Calculated properties

Within r²SCAN, V_N⁰ (site 5 of 5) in Ga3Al3N5P (space group Pm, monoclinic) (24-atom cell, from the pure elements) is found to have a formation enthalpy of 4.33 eV. Within PET-OMAD-S (machine-learned potential), V_Ca⁰ in CaMgP (space group I4/mmm, tetragonal) (30-atom cell, from the pure elements) is found to have a formation enthalpy of 2.49 eV. Within HSE06, a (110) film of Hf2Pt3Pd (about 7 Å thick) is found to have a calculated bandgap of 0.00 eV. LiH3Si2O6 (space group Fdd2) was studied in PBEsol, where its Hill-averaged shear modulus GH equals 28.30 GPa, its polycrystalline Young's modulus (Hill) equals 67.20 GPa, its highest zone-center phonon frequency of the computed cell equals 3440 cm-1, its ν_VRH equals 0.187, its vL (polycrystal) equals 5.715 km/s and its aggregate shear-wave velocity VS equals 3.545 km/s. In the lab, undoped CdSiP2 (chalcopyrite, I-42d) shows a band gap of 2.1 eV (300 K). Zn_Cd in cadmium silicon diphosphide chalcopyrite (10% Zn) was studied in HISS, where its calculated widest band gap in the vicinity of the Fermi level equals 2.284 eV and its calculated HOMO-LUMO gap equals 2.284 eV. Within LAK, Sn_i⁰ in Nb4B2SnP (space group P-6m2, hexagonal) (32-atom cell, from the pure elements) (remark: doubtful: it includes the strain energy of another functional's geometry) is found to have a formation enthalpy of 8.67 eV. Within r²SCAN+rVV10, SnGe2(110) (space group Imma, orthorhombic) (6.0 Å film, hydrogen-capped) is found to have an ionization potential (IP) of 5.24 eV. Zr3FeSi3 (space group C2/m, monoclinic) was studied in PBEsol, where its lattice parameter along the a axis equals 9.853 Å, its b lattice parameter equals 3.831 Å and its unit-cell parameter c equals 12.79 Å. Within vdW-DF3-opt2, Te_Sb in Cu3SbS4 (space group Pmn21, orthorhombic) (1 in 4) is found to have a mean density of states in a window of roughly ±0.4 eV centred on EF of 0.344 states/eV per atom. Within HSE06, Ta7VCr2Rh2 (space group Cm, monoclinic) is found to have a formation energy from the elements of -0.11 eV atom⁻¹. Experiment gives ZnO (P63mc) an electron affinity of 4.2 eV. Within r²SCAN-L, a (110) slab of ZnO (zinc monoxide) (space group I4cm, tetragonal) (13.5 Å film) is found to have an E_vac − E_CBM of 4.52 eV. Xe_i⁰ in BaOs4Sb12 skutterudite (34-atom cell, from the pure elements) was studied in BEEF-vdW (remark: doubtful: it includes the strain energy of another functional's geometry), where its formation enthalpy equals 8.01 eV. A (100) slab of Hf2Si (dihafnium silicide) (about 10 Å thick, with Ti for the outermost Hf) was studied in vdW-DF3-opt2, where its workfunction equals 3.44 eV. Within r²SCAN, Cu_Ga in Ba5Ga2Al3Sn (space group P-6m2, hexagonal) (1 in 6) is found to have a mean density of states in a window of roughly ±0.4 eV centred on EF of 0.371 states/eV per atom. Within PBEsol, V_Ti⁰ (next to 8 Mo and 6 Ti) in TiMo (space group Pmmn, orthorhombic) (32-atom cell) is found to have a mean density of states in a window of roughly ±0.4 eV centred on EF of 1.120 states/eV per atom. Within PBEsol, V_Co⁰ (site 1 of 2) in MoRu7Co2 (space group Cm, monoclinic) (30-atom cell, from the pure elements) is found to have a formation enthalpy of 2.62 eV. An ultrathin sheet of HfNbS2Te2 (space group P2/m, monoclinic) (2 layers) was studied in HSE06+D3(BJ), where its calculated bandgap equals 0.00 eV. Within MS1, Ba2SrPbO5 (space group P-42m, tetragonal) (remark: doubtful) is found to have a hole effective mass mh* harmonically averaged over directions of 1.301 m_e. Within r²SCAN+D3(BJ)+SOC, the (11-20) surface of HfTi3Bi2P2 (space group P3m1) (5.5 Å film) (remark: doubtful: it includes the strain energy of another functional's geometry) is found to have a surface energy per unit area of 1.70 J m-2. HfZrSbAs(11-20) (space group P-3m1, trigonal) (5.8 Å film) was studied in r²SCAN, where its mean density of states in a window of roughly ±0.2 eV centred on EF equals 0.442 states/eV per atom. CuAg2InP2O8 (space group C2/m, monoclinic) was studied in PBEsol, where its CBM effective mass equals 0.61 m_e. GdNbO4 (gadolinium orthoniobate) (space group C2/c, monoclinic) was studied in HISS, where its net magnetic moment μ equals 1.17 μB per atom. A15 Ti3Ir was studied in BLYP, where its mean density of states in a window of roughly ±0.4 eV centred on EF equals 1.376 states/eV per atom. Within rMS-RPBEl, Pb2SnS3 (space group Pmmn) is found to have a calculated bandgap of 0.90 eV. Within SevenNet-0+D3(BJ) (machine-learned potential), Sn substituting for B (site 5 of 5) in MgB7 (space group Imma) (1 in 56) is found to have a substitutional energy of 3.47 eV. PtNi2Si3 (space group R3m, rhombohedral) was studied in PBEsol, where its mean density of states in a window of roughly ±0.2 eV centred on EF equals 0.421 states/eV per atom. Within PBEsol, Ni3Cu (space group C2/m, monoclinic) is found to have a net magnetic moment μ of 0.38 μB per atom. Within r²SCAN, the (11-20) surface of K2CuIrH6 (space group P-3m1) (8.4 Å film) is found to have a surface energy per unit area of 0.38 J m-2. The (11-20) surface of SrLaPt2P2 (space group P-3m1) (6.2 Å film) was studied in HISS, where its mean density of states in a window of roughly ±0.2 eV centred on EF equals 0.493 states/eV per atom. As measured, bulk ZrO2 (monoclinic, P21/c) has a smallest direct gap of 5.3 eV (electron energy loss spectroscopy). The (010) surface of orthorhombic-I ZrO2 (space group Pbca) (15.1 Å film) was studied in PBEsol, where its calculated lowest direct band-gap energy E_dir equals 3.623 eV. Within HISS, WMn2Si(110) (space group Fm-3m, cubic) (4.1 Å film) is found to have a calculated bandgap of 0.00 eV. Within r²SCAN, an ultrathin sheet of HfTeSe4 (space group C2/m, monoclinic) (2 layers) is found to have a calculated bandgap of 1.04 eV.